[PET-OMat-S (machine-learned potential)] AlTlPAs(010) slab [Pm, #6], 18.7 Å film: surface energy σ = 0.40 J/m2
[HSE03] MoW2S4Se2, Fe_W (next to 6 S) in a sheet, 16.7% Fe (remark: doubtful: the run may have ended in a false, metastable or unconverged electronic or spin state): computed width of the largest electronic gap close to E_F = 0.421 eV, computed HOMO-LUMO energy gap ΔE_HL = 0.421 eV, net spin magnetisation per cell = 1.961 Bohr magnetons, largest atomic spin magnetic moment = 2.042 Bohr magnetons
[PBEsol] Co(111) slab [Fm-3m, #225], 22.0 Å film: computed band-gap energy = 0.00 eV [measured: bulk Co (A1, Fm-3m): band gap = 0 eV (metallic, no gap)]
[revPBE] GaInS3 [Cm, #8], Ti_Ga, 25% Ti: net spin magnetisation per cell = 1 Bohr magnetons, largest atomic spin magnetic moment = 0.828 Bohr magnetons
[PET-OMAD-S (machine-learned potential)] TiRu2Al [P4/mmm], (110) surface, 6.4 Å film: surface energy σ = 2.58 J/m2
[r2SCAN+D3(BJ)] In6Te3SeS2, two-dimensional crystal (remark: doubtful: it includes the strain energy of another functional's geometry): mixing enthalpy ΔH_mix with respect to In2TeSe and In2TeS in the same 2D structure = -1.018 meV atom⁻¹
[PBEsol] ordered Si1.5Ge0.5C(110) slab [C2221, #20], 9.1 Å film: ionization potential (IP) = 4.68 eV
[PBE] Sn3PbS4 [Pm-3m]: max. Γ phonon freq. (computed cell) = 137.6 1/cm
[PET-MAD-S 1.6 (machine-learned potential)] ordered Al0.25In0.25Ga0.5As [Pm, #6]: volume per atom = 24.2 Å³/atom
[SevenNet-l3i5 (machine-learned potential)] SnIn3Au2 [R3m, #160], neutral Sn_In (site 2 of 3), 24-atom cell, from the pure elements: energy of formation = 0.22 eV
[LDA] WSiO4 [I-4m2, #119], Al_W, 1 in 4: net spin magnetisation per cell = 1 Bohr magnetons, largest atomic spin magnetic moment = 0.699 Bohr magnetons
[rVV10] ordered Sn0.75Ge0.25I2 [R-3m, #166]: compression modulus = 17 GPa
[r²SCAN] Ti2VMoN2 [Imm2]: density of states N(E) averaged over approximately E_F ± 0.2 eV = 0.649 states/eV per atom
[PET-OMat-S (machine-learned potential)] PdNiSi2 [Pmc21], (010) surface, 17.5 Å film: surface energy σ = 1.51 J/m2
[PBEsol] Ti2Cr2AgCuS8 [Imm2, #44]: volume per atom = 17.6 Å³/atom
[rev-vdW-DF2] WMoSSe3 [P3m1], neutral Se vacancy (site 3 of 3), 24-atom cell, from the pure elements: energy of formation = 3.11 eV
[r2SCAN+D3(BJ)] Cu3AgO2 [R-3m, #166], neutral Ag_Cu, 24-atom cell: computed width of the largest electronic gap close to E_F = 0.926 eV, computed HOMO-LUMO energy gap ΔE_HL = 0.926 eV
[PBEsol] Cs2TeBr3Cl3 [Fmm2, #42]: static ε_r = 8.2
[AM05] α-InCuSe2, neutral Cu_In, 32-atom cell: largest atomic spin magnetic moment = 0.001 Bohr magnetons
[PBE] HfZr [P-6m2], Y substituting for Zr, 1 in 18: lattice constant a = 3.227 Å, lattice constant c = 5.131 Å, average distance from the impurity site to the 12 nearest atoms = 3.238 Å, relative variation of the volume per atom = 0.718 %
[r2SCAN+SOC] Ag2SrSi2 [I4/mmm, #139], neutral Ag_Si, 25-atom cell: density of states N(E) averaged over approximately E_F ± 0.4 eV = 0.311 states/eV per atom
[HSE06@PBE] ε-MoO3, two-dimensional crystal, 1 layer: computed band-gap energy = 3.23 eV [measured: bulk MoO3 (orthorhombic, Pnma): band gap = 3.03 eV (powder, UV-vis diffuse reflectance)]
[PBE+D3] AlGaO3(11-20) slab [R3c, #161], 4.9 Å film (remark: doubtful: it includes the strain energy of another functional's geometry): surface energy σ = 1.94 J/m2
[rVV10] TaSTe [R3m], sheet, 2 layers: density of states N(E) averaged over approximately E_F ± 0.2 eV = 0.981 states/eV per atom